Calculated properties

According to HSE03, Ba₃P₂O₂Se₆ in P3̄m1 (in the unit cell of Ba₃P₂O₂S₆) has a calculated band-gap energy of 1.42 eV.
At the r2SCAN level, ordered Zn₀.₅Mg₀.₅O in Pmmn (remark: doubtful: two programs disagree under PBEsol) shows an ε_s of 15.5.
At the r2SCANh level, K₅H₄Cl in Immm shows a calculated minimum direct energy gap of 4.759 eV.
At the rVV10 level, Si2Te in Cmcm shows a lowest zone-center optical phonon frequency (negative if imaginary) of 39.07 cm-1.
According to r2SCAN, Ga₄Zr₃LuLa₂ in C222 has a ΔE_f of -0.49 eV atom⁻¹.
At the r2SCAN+D3(BJ) level, TiMoReS6 in Cm (at 4.5 GPa) shows a longest Ti bond length in the first coordination shell of 2.420 Å and a relative volume change of -7.196 %.
At the PBEsol level, Al₅C₃N in P6₃mc (ε_biax = +1.5% in the (101̄0) plane) shows a volume of 11.6 Å³ per atom. When unstrained Al5C3N (P63mc) is measured, the volume is 11.22 Å³/atom (diffraction).
According to HSE06, NbVBr6 in I4/mmm has a max. atomic spin moment m_s of 2.685 μ_B.
According to SevenNet-l3i5 (machine-learned potential), OsMn₂C₆As₆ in P3̄1m has a volume of 22.0 Å³ per atom.
According to PBEsol, In₂NaSbTe₂ in I4̄m2 (remark: doubtful: the gap is so narrow that the bands may be inverted) has an effective mass of electrons of 0.06 m₀.
At the PBEsol level, BaSrCuAs2 in Cmc21 (+1.5% shear strain between [001] and [010]) shows a mean NN distance of 2.731 Å, a shortest Ba–X distance (X in the first shell) of 3.120 Å and a longest Ba bond length in the first coordination shell of 3.896 Å.
According to PBEsol, AgHg2InSe4 in I-42m has a volume of 28.1 Å³ per atom.
According to PBEsol, B₅PAsSb₃ in R3m has a lowest zone-center optical phonon frequency (negative if imaginary) of 69.56 cm-1.
At the PBEsol level, RuPtTi₂Si₂ in Pmn2₁ shows a volume of 14.4 Å³ per atom.
At the r2SCAN level, TaW₃Si₂C₆ in P3m1 (remark: without LO-TO splitting) shows a highest optical phonon frequency at Γ of 757 cm-1.
At the optB88-vdW level, ordered Hf₀.₅Zr₀.₅Au in P4mm shows a density of states within about 0.2 eV of the Fermi energy of 0.517 states/eV per atom and a ⟨v_F⟩ of 4.727 10⁵ m/s.
According to r2SCAN, half-Heusler NiZrGe in F4̄3m (ε_biax = +1.5% in the (001) plane) has a lowest zone-center optical phonon frequency (negative if imaginary) of 202.4 cm-1, a κ_l,avg (300 K) of 17.77 W/mK, a κ_L (⊥ c, 300 K) of 17.30 W/mK, a κ_L,c(300 K) of 18.73 W/mK and a Tr(κ_L)/3 at 300 K with zero isotopic mass variance of 20.74 W/mK.
According to N12-SX, Zr₃SrBa₂O₉ in P6₃/mmc (remark: doubtful: it includes the strain energy of another functional's geometry) has a mixing enthalpy with respect to P63/mmc BaZrO₃ and P63/mmc SrZrO₃ of 7.466 meV per atom.
At the r2SCAN level, HfZnO₃ in R3c shows an ε_s of 27.9.
According to r2SCAN, In₂CdCu₂Se₃S₂ in Cm (remark: without LO-TO splitting) has a highest optical phonon frequency at Γ of 325 cm-1.
At the PET-OMAD-S (machine-learned potential) level, SrO2 in C2/c shows a shear modulus (VRH average) of 40.33 GPa, an E_Hill of 102.8 GPa, a Poisson's ratio (Hill) of 0.275, a polycrystalline longitudinal sound velocity of 5.375 km/s, a transverse sound velocity v_t of the polycrystalline aggregate of 2.996 km/s and a Debye temperature from elastic constants of 405.1 K.
At the r2SCAN level, Ga₂Na₂OSe₃ in C2 shows an ε_s of 10.0.
According to RS-DDH, GaIn₄ScN₆ in C2/m has a calculated minimum direct energy gap of 1.352 eV.
According to vdW-DF-cx, Ga₂InN₂As in P3m1 (at 5 GPa) has a density of states within about 0.2 eV of the Fermi energy of 0.100 states/eV per atom.